Within PBE, PdNiGe (P4/nmm) (+1.5% biaxial strain in the (001) plane) is found to have an average DOS within approximately ±0.2 eV of the Fermi level of 0.187 states/eV per atom, an energy relative to the unstrained structure of 4.423 meV atom⁻¹ and an average in-plane stress (tensile positive) of 3.300 GPa.
Within PBEsol, Ba1 La1 Mn2 O6 (#123) (non-spin-polarized) is found to have an average DOS within approximately ±0.2 eV of the Fermi level of 1.150 states/eV per atom.
Within PBEsol, Hf1 Nb1 O6 Pb2 (#123) is found to have a cell length a of 4.071 Å, a c lattice constant of 8.158 Å, a mass density of 9.601 g/cc, an average nearest-neighbor distance of 2.194 Å and a minimum nearest-neighbour distance for Pb of 2.869 Å.
Within PBE, Cr2 Hf2 N5 Zr1 (#139) (remark: doubtful) is found to have a largest local spin magnetic moment μ_spin of 2.652 Bohr magnetons.
wurtzite SiGe (P63mc) was studied in HSE06, where its computed bandgap energy equals 1.01 eV. As measured, Si0.5Ge0.5 (alloy, amorphous) has an optical gap of 1.43 eV (film, hydrogenated a-Si,Ge:H, about 50 at.% Ge, magnetron sputtered, Tauc plot).
Within BLYP, As1 Ba1 P1 Pd2 (#99) (under +3% shear between [001] and [100]) is found to have an average DOS within approximately ±0.2 eV of the Fermi level of 0.306 states/eV per atom, an energy relative to the unstrained structure of 1.179 meV atom⁻¹ and a τ of 0.477 GPa.
ordered Sn₀.₂₅Si₀.₂₅Ge₀.₅ (#115) (under biaxial strain of +2% in the (001) plane) was studied in GFN1-xTB (tight binding), where its energy relative to the unstrained structure equals 5.088 meV atom⁻¹ and its average in-plane stress (tensile positive) equals 1.628 GPa.
Cd6 Se1 Te5 (#157) (ε_biax = +2.4% in the (0001) plane, all other strains zero) was studied in bond-order (force field), where its energy relative to the unstrained structure equals 10.52 meV atom⁻¹ and its average in-plane stress (tensile positive) equals 2.021 GPa.
Within PET-OMat-S (machine-learned potential), S2 Se1 Te3 Zn6 (#157) is found to have a lowest zone-centre optic mode frequency (negative when imaginary) of 45.68 cm-1.
Within LDA, a freestanding sheet of O1 Tl2 is found to have an ionization potential (IP) of 4.96 eV.
Cd1 S2 Se1 Zn2 (#44) (using the MgZn₂S₂Se cell parameters) was studied in GLLB-SC, where its directional harmonic mean hole mass ⟨1/mh*⟩⁻¹ equals 0.421 m_e.
As1 B1 Ga1 N1 (#187) (uniaxial strain ε = +2% along [112̄0]) was studied in LDA, where its energy relative to the unstrained structure equals 6.316 meV atom⁻¹ and its uniaxial stress (tension positive) equals 6.901 GPa.
C6 Nb1 Ta2 Ti2 V1 (#38) (uniaxial strain ε = -1.5% along [001]) was studied in r2SCAN, where its average DOS within approximately ±0.4 eV of the Fermi level equals 0.377 states/eV per atom, its energy relative to the unstrained structure equals 4.394 meV atom⁻¹ and its uniaxial stress (tension positive) equals -8.996 GPa.
C3 Ge2 Si5 (#119) (4.5 GPa) was studied in PBE (remark: doubtful: the k-mesh, or the interpolation on it, may be too coarse), where its average DOS within approximately ±0.2 eV of the Fermi level equals 0.163 states/eV per atom.
Within MACE-MPA-0 (machine-learned potential), Ba1 Mg1 O6 Sn2 (#123) is found to have a lowest zone-centre optic mode frequency (negative when imaginary) of -221.8 cm-1.
I1 Mo1 P1 (#187) was studied in rev-vdW-DF2, where its heat of formation equals 0.06 eV atom⁻¹.
Within SevenNet-l3i5 (machine-learned potential), Cu1 In1 Se2 (#31) (under biaxial strain of -1% in the (010) plane) is found to have an energy relative to the unstrained structure of 1.249 meV atom⁻¹ and an average in-plane stress (tensile positive) of -0.770 GPa.
Within r2SCAN, Ge5 Si1 (#44) (remark: doubtful) is found to have a conduction-band effective mass of 0.13 m_e.
Within r2SCAN, cubic KTaO₃ (under biaxial strain of -3% in the (001) plane) is found to have a volume per atom of 12.1 Å^3/atom. In the lab, unstrained KTaO3 (Pm-3m) shows a volume of 12.69 Å³/atom (298 K, diffraction).
Al2 Ir1 Pt1 (#123) was studied in MACE-MPA-0 (machine-learned potential), where its bulk modulus B0 equals 242 GPa.
hcp Co was studied in LDA, where its volume per atom equals 10.0 Å^3/atom. As measured, Co (P63/mmc) has a volume of 11.08 Å³/atom (diffraction).
Within CHGNet 0.3.0 (machine-learned potential), Pb6S5Se (P-3m1) (+4.5% biaxial strain in the (0001) plane) is found to have an energy relative to the unstrained structure of 9.297 meV atom⁻¹ and an average in-plane stress (tensile positive) of 1.209 GPa.
HfZr2NbO8 (P-4m2) (at 4 GPa) was studied in PBEsol, where its volume per atom equals 10.6 Å^3/atom.
Within SevenNet-0 (machine-learned potential), Cd2 Hf1 O6 Sn1 (#146) is found to have an elastic constant C44 of 70.58 GPa, a Poisson's ratio (Hill) of 0.308, a longitudinal sound speed in the polycrystalline material of 5.553 km s⁻¹, an isotropic aggregate VS of 2.923 km s⁻¹ and a θD from the mean sound velocity of 413.6 K.